First-principles data

With PET-OMat-S (machine-learned potential), we obtain for Sc2Zr3Co2 [C2/m] (remark: without LO-TO splitting) a highest-frequency Γ mode without LO–TO splitting of 207 1/cm.
With Stillinger-Weber (force field), we obtain for Zn4SSe2Te [Pmm2] (remark: without LO-TO splitting) a highest-frequency Γ mode without LO–TO splitting of 429 1/cm.
With MACE-MPA-0 (machine-learned potential), we obtain for TaAg5Zn4 [P4/mmm] (remark: without LO-TO splitting) a highest-frequency Γ mode without LO–TO splitting of 149 1/cm.
With PET-OMat-S (machine-learned potential), we obtain for Pd4In3Sn3 [P3m1] (remark: without LO-TO splitting) a highest-frequency Γ mode without LO–TO splitting of 160 1/cm.
With PET-MAD-S 1.6+D3(BJ) (machine-learned potential), we obtain for C12H4F4At2O2 [P-1] (remark: without LO-TO splitting) a highest-frequency Γ mode without LO–TO splitting of 3215 1/cm.
With SevenNet-0 (machine-learned potential), we obtain for Ca4Cu3Zn [Pmm2] (remark: without LO-TO splitting) a highest-frequency Γ mode without LO–TO splitting of 170 1/cm.
With PET-OMat-S (machine-learned potential), we obtain for Sc4AgNi2Cd [R-3m] (remark: without LO-TO splitting) a highest-frequency Γ mode without LO–TO splitting of 222 1/cm.
With GGA-PBEsol, we obtain for Na2SrSiSe4 [I-42m] (remark: without LO-TO splitting) a highest-frequency Γ mode without LO–TO splitting of 402 1/cm.
With r²SCAN, we obtain for CsRbPtCl4Br2 [I-4m2] (remark: without LO-TO splitting) a highest-frequency Γ mode without LO–TO splitting of 324 1/cm.
Experimentally, CO2 (alpha-CO2 (cubic), Pa-3) has a highest zone-centre phonon of 2344 cm⁻¹ (film, 65 K, infrared transmission spectroscopy). With DFT-LDA, we obtain for carbon dioxide [Pbcn] (at 1.5 GPa) (remark: without LO-TO splitting) a highest-frequency Γ mode without LO–TO splitting of 2427 1/cm.
With WC, we obtain for CaTiH6 [R-3m] (remark: doubtful: it relaxed to a cell whose proportions differ from the given one's by over 8%; without LO-TO splitting) a highest-frequency Γ mode without LO–TO splitting of 1548 1/cm.
Calculations on PdNi3 [I4/mmm] with PET-OMat-S (machine-learned potential) (remark: without LO-TO splitting) yield a highest-frequency Γ mode without LO–TO splitting of 264 1/cm.
With SevenNet-l3i5 (machine-learned potential), we obtain for Fe5Co2Pt2Ni [P4mm] (remark: without LO-TO splitting) a highest-frequency Γ mode without LO–TO splitting of 334 1/cm.
With PET-OMAD-S (machine-learned potential), we obtain for Pb3GeSe4 [R-3m] (remark: without LO-TO splitting) a highest-frequency Γ mode without LO–TO splitting of 157 1/cm.
With GGA-PBEsol, we obtain for MgNb2Pt9 [P4/mmm] (remark: without LO-TO splitting) a highest-frequency Γ mode without LO–TO splitting of 283 1/cm.
In experiments on Cl (Cmce) at ambient pressure, the highest zone-centre phonon is 540 cm⁻¹ (15 K, Raman spectroscopy). With r²SCAN+D3(BJ), we obtain for Cl [Cmce] (at 3 GPa) (remark: without LO-TO splitting) a highest-frequency Γ mode without LO–TO splitting of 496 1/cm.
Calculations on Pb6SnSTe6 [R3m] with PET-OMAD-S (machine-learned potential) (remark: without LO-TO splitting) yield a highest-frequency Γ mode without LO–TO splitting of 180 1/cm.
With PET-OMAD-S+D3(BJ) (machine-learned potential), we obtain for Rb2CaSnTe4 [I-42m] (remark: without LO-TO splitting) a highest-frequency Γ mode without LO–TO splitting of 202 1/cm.
Calculations on LaPd5 [F-43m] with GGA-PBEsol (remark: without LO-TO splitting) yield a highest-frequency Γ mode without LO–TO splitting of 285 1/cm.
With HSE06+D3, we obtain for C6H2B2Cl2O4 [P-1] (at 2 GPa) (remark: without LO-TO splitting) a highest-frequency Γ mode without LO–TO splitting of 3290 1/cm.
With GGA-PBEsol, we obtain for KNaNb2Se6 [Cmm2] (remark: without LO-TO splitting) a highest-frequency Γ mode without LO–TO splitting of 317 1/cm.
With GGA-PBEsol, we obtain for Cr4Sn [I4/m] (remark: without LO-TO splitting) a highest-frequency Γ mode without LO–TO splitting of 334 1/cm.
With GGA-PBEsol, we obtain for ordered Hg0.25Zn0.75Se [I-42m] (remark: without LO-TO splitting) a highest-frequency Γ mode without LO–TO splitting of 228 1/cm.
With SevenNet-0 (machine-learned potential), we obtain for Zr2RuSi3 [P63/mmc] (remark: without LO-TO splitting) a highest-frequency Γ mode without LO–TO splitting of 315 1/cm.
Calculations on half-Heusler HfPtPb [F-43m] with AM05 (remark: without LO-TO splitting) yield a highest-frequency Γ mode without LO–TO splitting of 155 1/cm.
With PET-OMat-S (machine-learned potential), we obtain for Co2AuSn [P4/mmm] (remark: without LO-TO splitting) a highest-frequency Γ mode without LO–TO splitting of 223 1/cm.
Calculations on Ta2MoAl8Ni [P3m1] with PET-OMat-S (machine-learned potential) (remark: without LO-TO splitting) yield a highest-frequency Γ mode without LO–TO splitting of 548 1/cm.
Calculations on cesium iodate [R3m] (-0.8% biaxial strain in the (0001) plane) with BLYP (remark: without LO-TO splitting) yield a highest-frequency Γ mode without LO–TO splitting of 641 1/cm.
Calculations on AuIn3As2Se2 [P-4m2] with SG4 (remark: without LO-TO splitting) yield a highest-frequency Γ mode without LO–TO splitting of 217 1/cm.
With MACE-MPA-0 (machine-learned potential), we obtain for HfZrNiCo [F-43m] (remark: without LO-TO splitting) a highest-frequency Γ mode without LO–TO splitting of 156 1/cm.
Calculations on CrZr2NbN4 [C2/m] with MACE-MPA-0 (machine-learned potential) (remark: without LO-TO splitting) yield a highest-frequency Γ mode without LO–TO splitting of 463 1/cm.
Calculations on Mg2BiSbO6 [R-3] with MACE-MPA-0 (machine-learned potential) (remark: without LO-TO splitting) yield a highest-frequency Γ mode without LO–TO splitting of 690 1/cm.